Computed values

Calculations on NbGaAl₄ (P6₃22) with r2SCAN yield a shear modulus of 57.1 GPa and a Young's modulus of 147 GPa.
With r²SCAN+rVV10, we obtain for TlNbSe₃ (P2₁/c) a volume of 25.6 Å³/atom.
With r²SCAN+rVV10, we obtain for OsV₂S₆ (P6₃/mcm) a density of 5.14 g/cm³, an energy above competing phases of -21 meV/atom and a cohesive energy of 5.01 eV/atom.
Calculations on Sn₂Ge (Pnna) with r2SCAN yield a volume of 32.5 Å³/atom.
Calculations on the (10-12) surface of TiFe3Si2 (P-3m1) (no spin) with r2SCAN yield a work function of 4.68 eV.
With r²SCAN+U, we obtain for Sr₆PbFe₄O₁₀Br₄Cl₂ (Pmm2) a volume of 19.4 Å³/atom.
With r2SCAN, we obtain for the (011̄8) surface of YZr₂N₃ (P3̄m1) a surface energy of 1.36 J/m2.
Calculations on LiAgIn2Te4 (I-4) (temperature: 300) with PBEsol yield a lattice thermal conductivity along c at 300 K by the Boltzmann equation in PBEsol of 2.16 W/(m K).
With Boltzmann equation in r²SCAN+U, we obtain for CrIr2V3O12 (Imm2) (temperature: 300, grain: 50) (remark: without scattering by spins) a mean lattice thermal conductivity at 300 K by the Boltzmann equation in r2SCAN+U of 16.45 W/(m K), a lattice thermal conductivity in its worst direction at 300 K by the Boltzmann equation in r2SCAN+U of 14.63 W/(m K), a ratio of the best direction's lattice thermal conductivity to the worst's at 300 K by the Boltzmann equation in r2SCAN+U of 1.33 and a mean lattice thermal conductivity in r2SCAN+U at 300 K in grains of 50 nm of 4.6 W/(m K).
With r²SCAN+rVV10, we obtain for AgScP2Se6 (P-31c) a calculated Kane energy of the transition across the least direct gap of 0.05 eV.
With r²SCANh, we obtain for SrBi₂O₆ (P3̄1m) a net moment of 0.00 μB/atom.
Calculations on Mg₄PdPt (I422) with r2SCAN yield an energy of formation of -0.64 eV/atom.
With r2SCAN, we obtain for Hf3GeO8 (P-43m) a bulk modulus of 248 GPa.
Calculations on Zn₂AuInSn₂Te₈ (P4̄) (temperature: 600, bands: hse06, carriers: electrons, doping: 19) with strained cells' stresses (r²SCAN) yield a longitudinal modulus, as AMSET was given it of 49 GPa.
Calculations on Sr₃PbSeS₃ (Pm3̄m) with HSE06 yield a calculated least direct gap of 1.99 eV.
With vdW-DF3-opt2, we obtain for 1T-tantalum disulfide (P3̄m1) a net moment of 0.00 μB/atom.
With r²SCANh, of the electrons alone, at long wavelengths, we obtain for TiTaO₃N (P2₁2₁2₁) a birefringence of 0.090 and a refractive index of 2.674.
With DD-r²SCANH with spin-orbit coupling, we obtain for Rb₄Bi₃SbF₁₆ (P1) a calculated band gap of 6.86 eV.
Calculations on RbDyP₂O₇ (P2₁/c) with r2SCAN (remark: 4f levels left out) yield a calculated band gap of 5.78 eV.
With r2SCAN, we obtain for Y₂ThSi₁₂O₄ (R3̄m) a density of 3.84 g/cm³, an energy above competing phases of 20 meV/atom and a cohesive energy of 5.68 eV/atom.
Calculations on the (0001) surface of LiTaN₂ (R3̄m) with r²SCAN+rVV10 yield a surface energy of 1.07 J/m2.
With r2SCAN, we obtain for Rh₈ZnSi₃ (Pm) a volume of 13.2 Å³/atom.
Calculations on PdPb₂Bi₂ (P4/nmm) with optB86b-vdW yield an energy of formation of -0.12 eV/atom.
With r2SCAN, we obtain for lithium superoxide (Cmc2₁) a volume of 8.8 Å³/atom. Experimentally, LiO2 (Fm-3m) has a volume of 8.59 Å³/atom (diffraction).
Calculations on STO (R3m) with r2SCAN yield a net moment of 0.00 μB/atom.
With r2SCAN, we obtain for Mg2Ni9Ga8 (I4/m) a phonon-limited resistivity at 300 K along the best direction of 15.66 μΩ cm.
Calculations on perovskite CaNbO₃ with r2SCAN yield a spin polarisation of the current, negative for the minority spin of 0.00 %, a lowest plasma frequency of any direction of 3.88 eV, a highest plasma frequency of any direction of 4.23 eV, a resistivity times mean free path of 14.9 10⁻¹⁶ Ω m², a resistivity times mean free path, along the best axis of 13.6 10⁻¹⁶ Ω m² and a resistivity times mean free path, along the worst axis of 15.7 10⁻¹⁶ Ω m².
Calculations on the (212) surface of TiNbRu₂ (P4/mmm) with PBEsol yield a work function of 3.97 eV.
Calculations on the (511) surface of LiGa₂ (Cmmm) with r2SCAN yield a surface energy of 0.57 J/m2.
Calculations on Li₂Cd(CN₂)₂ (P3̄m1) with HSE06 yield a volume of 11.9 Å³/atom.
Calculations on CdGe6Te7 (R3) (temperature: 600, bands: hse06, carriers: holes, doping: 19) with phonons at Γ and the response to a field (r²SCAN+rVV10) yield a static permittivity, as AMSET was given it of 88.2 and a polar phonon's effective energy of 17 meV.
With r²SCAN+rVV10, we obtain for the (213̄1) surface of InGe₂O₆ (P3̄1m) a surface energy of 1.31 J/m2.